At the HSEsol level, rhombohedral CaTiF6 (space group R-3, no. 148) shows a theoretical VBM–CBM gap of 7.00 eV.

At the r2SCAN level, WCu2Ni (space group P4/mmm) (on the lattice of WRu2Ni) shows a mean nearest-neighbor separation of 2.640 Å and an average of the 12 shortest interatomic distances from the Cu site of 2.660 Å.

At the r2SCAN level, Ta2W5 (space group I4/mmm) shows a lowest zone-center optical phonon frequency (negative if imaginary) of 73.32 cm^-1.

According to PBEsol, monoclinic VWCN (space group Pm, no. 6) has a lowest zone-center optical phonon frequency (negative if imaginary) of 192.6 cm^-1.

At the r2SCAN level, trigonal Y2ZnAl3 (space group P3m1, no. 156) shows a density ρ of 4.312 g/cm3, a mean nearest-neighbor separation of 2.762 Å, a cell parameter a of 4.504 Å, a c-axis lattice parameter of 7.106 Å and an average of the 3 shortest interatomic distances from the Al site of 2.615 Å.

At the r²SCAN-L level, cubic Y3LuAl4 (space group Im-3m, no. 229) shows an electronic DOS in a window of about ±0.4 eV centered on the Fermi energy of 0.417 states/eV per atom and a mixing energy relative to YAl and LuAl in the Pm-3m structure of 4.195 meV per atom.

According to PET-OMat-S (machine-learned potential), InGaMgO4 (space group Imma) has a mean atomic volume of 12.1 Å³ per atom.

At the r²SCAN0 level, rhombohedral ZnS (space group R3m, no. 160) (at the lattice parameters of ZnSe) shows a theoretical VBM–CBM gap of 3.70 eV. In experiments on unstrained ZnS (phase not stated), the band gap is 3.66 eV (300 K).

At the r²SCAN+rVV10 level, tetragonal Ti2Pt2Ni2InAl (space group P-4m2, no. 115) ([001] axis strained uniaxially by -1%) shows a mean atomic volume of 14.5 Å³ per atom.

According to mBJ, hexagonal SrZnOS (space group P6_3mc, no. 186) has a m_e* of 0.36 mₑ.

At the PBEsol level, tetragonal MgLaRhGe2 (space group I-4m2, no. 119) (remark: without LO-TO splitting) shows a highest Γ-point phonon frequency of 308 cm^-1.

At the rev-vdW-DF2 level, hexagonal SrPdSb (space group P-6m2, no. 187) shows a mean atomic volume of 27.3 Å³ per atom.

At the HSE06 level, In2Al2Sb3As (space group R3m) shows a m_e* of 0.06 mₑ.

At the MS-B86bl level, TiFeB2 (space group Amm2) shows an electronic DOS in a window of about ±0.2 eV centered on the Fermi energy of 0.336 states/eV per atom, a mean Fermi velocity ⟨v_F⟩ of 2.980 10⁵ m/s, a spin polarization ratio near the Fermi energy of 32.56 % and a maximum local spin moment of 1.849 Bohr magnetons.

At the PET-OMAD-S (machine-learned potential) level, monoclinic Ca6SeTe5 (space group C2/m, no. 12) shows a formation energy from the elements of -1.72 eV/atom.

According to PET-OMat-S (machine-learned potential), Zr6GaSi (space group P-6m2) (remark: without LO-TO splitting) has a highest Γ-point phonon frequency of 231 cm^-1.

According to rSCAN, tetragonal YC2 (biaxial ε_∥ = -2%, (001) plane) has an electronic DOS in a window of about ±0.2 eV centered on the Fermi energy of 0.242 states/eV per atom, a mean Fermi velocity ⟨v_F⟩ of 9.670 10⁵ m/s, a strain energy per atom of 10.15 meV per atom and a mean in-plane stress (negative in compression) of -6.038 GPa.

At the r2SCAN level, RuO2 (space group P42/mnm) (+3% biaxial strain in the (110) plane) shows a theoretical VBM–CBM gap of 0.00 eV. When unstrained RuO2 (rutile, P42/mnm) is measured, the band gap is 0 eV (metallic, no gap).

At the r2SCAN level, hexagonal AgCuAl2O4 (space group P-6m2, no. 187) (biaxial ε_∥ = -1%, (0001) plane) shows a cell parameter a of 2.834 Å, a c-axis lattice parameter of 11.82 Å, a density ρ of 5.847 g/cm3, a mean nearest-neighbor separation of 1.913 Å, a minimum first-shell distance around O of 1.866 Å and a longest O–X distance (X = first-shell neighbor) of 2.112 Å.

According to PBEsol, trigonal RbLiGeF6 (space group P312, no. 149) (+2.4% [0001]/[1-100] shear strain) has a lowest zone-center optical phonon frequency (negative if imaginary) of 59.96 cm^-1, a mean high-frequency relative permittivity of 1.938 and an isotropically averaged refractive index n(λ → ∞) of 1.392.

According to PET-OMAD-S (machine-learned potential), Al4P2BiSb (space group P-4m2) has a stiffness matrix element C44 of 38.79 GPa, a Poisson's ratio from the Hill-averaged bulk and shear moduli of 0.295, a polycrystalline P-wave velocity of 4.912 km/s, a transverse sound velocity v_t of the polycrystalline aggregate of 2.650 km/s and a Debye temperature (elastic) of 301.4 K.

According to r2SCAN, trigonal TaNb3Mo2C3 (space group P3m1, no. 156) has a mean atomic volume of 13.5 Å³ per atom.

At the PBEsol level, tetragonal Hf3SnO8 (space group I-42m, no. 121) (+3.6% biaxial (001) strain at constant perpendicular cell length) shows a strain energy per atom of 48.58 meV per atom and a mean in-plane stress (negative in compression) of 18.02 GPa.

According to r2SCAN, marcasite FeS2 (space group Pnnm) has a Debye temperature (elastic) of 722.7 K. In the lab, FeS2 (cubic, Pa-3) shows a Debye temperature of 630 K (calorimetric).

At the r2SCAN level, NaCl-type GaTe (-3% uniaxial deformation along [111], cell otherwise fixed) (remark: without LO-TO splitting) shows a highest Γ-point phonon frequency of 91 cm^-1. Experimentally, unstrained GaTe (monoclinic, C2/m) has a highest zone-centre phonon of 283.8 cm⁻¹ (angle-resolved polarized Raman).

At the PET-OMat-S (machine-learned potential) level, Al2In2PAs3 (space group C2/m) shows a mean atomic volume of 20.5 Å³ per atom.

At the PBEsol level, orthorhombic RbTlCu2I4 (space group I222, no. 23) shows a formation energy from the elements of -0.66 eV/atom.

At the HSE06 level, WPtRh (space group I4mm) shows an electronic DOS in a window of about ±0.2 eV centered on the Fermi energy of 0.538 states/eV per atom and a mean Fermi velocity ⟨v_F⟩ of 6.629 10⁵ m/s.

At the r2SCAN level, rhombohedral LiHSe (space group R3m, no. 160) (remark: doubtful: it relaxed to a cell whose proportions differ from the given one's by over 8%) shows a mean atomic volume of 18.6 Å³ per atom.

At the PET-OMat-S (machine-learned potential) level, AuAlSe2 (space group C2/c) shows a bulk modulus B of 56 GPa.

According to PBEsol, trigonal Zr3WIn2C2 (space group P3m1, no. 156) (remark: doubtful) has an electron-phonon coupling constant λ of 0.168.

According to HSE06, monoclinic FeIrRh3 (space group Cm, no. 8) (remark: not the ground state) has a mean atomic volume of 13.6 Å³ per atom.